intermetallic Fe₂Co₃Al (P4/mmm, No. 123) by PET-OMat-S (machine-learned potential) -> mean atomic volume 12 Å³/atom
rock-salt HfC (Fm-3m) by r²SCAN -> mean atomic volume 12 Å³/atom
AlVC₂ (aluminum vanadium carbide) (P6₃mc, No. 186) by MACE-MPA-0 (machine-learned potential) -> mean atomic volume 12 Å³/atom
L12 LaPb3 (Pm-3m) by PET-OMAD-S (machine-learned potential) -> mean atomic volume 30 Å³/atom [experimental value: volume = 30.16 Å³/atom (diffraction)]